La2AuGe (space group Fm-3m), on the lattice of La2ZnGe
functional: DFT-HSE06
near-Fermi-level density of states (DOS, window half-width ≈ 0.2 eV): 0.978 states/eV per atom
average band velocity magnitude at E_F: 2.698 10⁵ m/s

ZnPb2SnTe4 (space group P2/m)
functional: SevenNet-l3i5 (machine-learned potential)
cell volume per atom: 31.8 Å^3/atom

BaPd2 (space group P6/mmm)
functional: DFT-HSE06
C13: 29.45 GPa
C33: 65.63 GPa
C44: 14.53 GPa
Poisson's ratio (Hill): 0.355
isotropic aggregate V_P: 3.213 km s⁻¹
v_t (polycrystal): 1.525 km s⁻¹

ordered Cd0.25Zn0.75Te (space group P3m1)
functional: DFT-r2SCAN
softest optical mode frequency at q = 0 (negative if unstable): 29.03 1/cm
orientation-averaged phonon thermal conductivity at 300 K: 6.221 W/mK
κ_lat ⊥ c at 300 K: 6.878 W/mK
c-axis component of the lattice thermal conductivity tensor at 300 K: 4.907 W/mK
κ_l,avg (300 K, no isotope scattering): 6.392 W/mK

TaNbSi3C5 (space group P3m1), P = 6 GPa
functional: PBEsol+DMFT
largest long-lived d-shell local moment in the paramagnetic state: 0.084 Bohr magnetons
largest instantaneous d-electron local moment: 1.628 Bohr magnetons
quasiparticle mass enhancement factor m*/m_b: 1.023

LiIrO2 (space group P-3m1)
functional: SevenNet-l3i5 (machine-learned potential)
softest optical mode frequency at q = 0 (negative if unstable): -90.80 1/cm

AgZnVSO3 (space group P1)
functional: TASK
remark: doubtful
hole effective mass (harmonic mean over directions): 1.550 m₀

CsGeFBr2 (space group P21/m)
functional: vdW-DF2
hole effective mass (harmonic mean over directions): 1.197 m₀

ordered CaS0.2Te0.8 (space group I-4m2)
functional: PET-OMAD-S (machine-learned potential)
softest optical mode frequency at q = 0 (negative if unstable): 24.55 1/cm

SrCaAl2Si2O8F2 (space group C2)
functional: DFT-r2SCAN
enthalpy of formation: -3.41 eV/atom

Y3ZnGa3Ge2 (space group P-62m)
functional: DFT-PBEsol
intrinsic resistivity at 300 K: 51.7 micro-ohm cm

zircon-type yttrium orthovanadate
functional: DFT-PBEsol
orientation-averaged phonon thermal conductivity at 300 K: 8.571 W/mK
κ_lat ⊥ c at 300 K: 7.544 W/mK
c-axis component of the lattice thermal conductivity tensor at 300 K: 10.62 W/mK
κ_l,avg (300 K, no isotope scattering): 8.579 W/mK
experiment: thermal conductivity = 9.5 W/(m K) (single crystal, along c, undoped, approximate literature average), thermal conductivity = 8.9 W/(m K) (in the basal plane, 295 K, quasi-one-dimensional flash method)

Ti2SeO (space group P-62m)
functional: LAK
near-Fermi-level density of states (DOS, window half-width ≈ 0.4 eV): 0.210 states/eV per atom

Fe2NiSi (space group F-43m)
functional: DFT-HSE06
cell volume per atom: 11.3 Å^3/atom

ZnInGa3 (space group Cm)
functional: DFT-HSE06
near-Fermi-level density of states (DOS, window half-width ≈ 0.2 eV): 0.349 states/eV per atom

MgAuIn (space group F-43m)
functional: DFT-PBEsol
softest optical mode frequency at q = 0 (negative if unstable): 130.2 1/cm

ordered Hg0.2Zn0.8Se0.2Te0.8 (space group Cm), biaxial ε_∥ = -0.75%, (001) plane
functional: DFT-HSE06
softest optical mode frequency at q = 0 (negative if unstable): 28.73 1/cm

NiAs-type ScTe (space group P63/mmc)
functional: MS-B86bl
calculated band gap: 0.00 eV

FeS (space group P4/nmm), -2% uniaxial strain along [100]
functional: HSE06+D3(BJ)
softest optical mode frequency at q = 0 (negative if unstable): 268.1 1/cm

In4PN2Sb (space group Pm)
functional: SevenNet-0 (machine-learned potential)
remark: doubtful: it relaxed to a cell whose proportions differ from the given one's by over 8%
enthalpy of formation: 0.12 eV/atom

CsInS2 (space group R-3m)
functional: PET-OMAD-S (machine-learned potential)
K_0: 46 GPa

AuInSb (space group P3m1)
functional: DFT-PBEsol
cell volume per atom: 24.2 Å^3/atom

RbTaAs2 (space group I-42d), constrained to the KTaAs2 lattice
functional: DFT-HSE06
remark: without LO-TO splitting
highest-frequency Γ mode without LO–TO splitting: 315 1/cm

1T-niobium ditelluride (space group P-3m1)
functional: SCAN
near-Fermi-level density of states (DOS, window half-width ≈ 0.2 eV): 0.633 states/eV per atom
average band velocity magnitude at E_F: 4.565 10⁵ m/s